Calculated properties

At the PET-OMAD-S (machine-learned potential) level, RuIr (P4/mmm) shows a bulk modulus B of 345 GPa.
According to PET-OMat-S (machine-learned potential), cubic perovskite cesium calcium fluoride has an atomic volume of 19.2 Å^3/atom.
At the PBEsol level, wurtzite boron phosphide (P6₃mc) shows a directional harmonic mean hole mass ⟨1/mh*⟩⁻¹ of 0.361 m_0, an arithmetic mean of the Voigt and Reuss shear moduli of 164.0 GPa, an isotropic Young's modulus in the Voigt–Reuss–Hill (VRH) scheme of 372.2 GPa, a C11 of 413.0 GPa, a C12 of 62.96 GPa and a C13 of 27.72 GPa. Experiment gives BP (F-43m) a shear modulus of 157 GPa (polycrystal, derived from nanoindentation modulus and X-ray bulk modulus) and a Young's modulus of 324 GPa.
According to LDA (VWN), LuAuGe (P63mc) has a calculated bandgap energy of 0.00 eV.
At the SevenNet-l3i5 (machine-learned potential) level, trigonal ordered In₀.₅Al₀.₅N (P3m1) (biaxially strained by +1.6% in the (0001) plane) shows an E_strain of 6.384 meV atom⁻¹ and an avg. in-plane stress (+ = tension) of 4.710 GPa.
At the PBEsol level, hexagonal Zr₂HfC (P6₃/mmc) shows an atomic volume of 17.9 Å^3/atom.
According to PBEsol, tetragonal TaHfC₂ (P4/mmm) (in the TaNbC₂ lattice) has a ρλ figure of merit for basal-plane transport of 9.638 10⁻¹⁶ Ω m² and a bulk resistivity × MFP, c direction of 8.812 10⁻¹⁶ Ω m².
According to PET-MAD-S 1.6 (machine-learned potential), rhombohedral BeZnS₂ (R3m) (uniaxial strain ∥ [0001]: +0.5%) has an average κL at room temperature of 28.38 W/m·K, a lattice thermal conductivity perpendicular to the c axis at room temperature of 30.31 W/m·K, a c-axis κ_lat at room temperature of 24.51 W/m·K and an isotropic average of the lattice thermal conductivity tensor at room temperature in the absence of isotopic disorder of 30.64 W/m·K.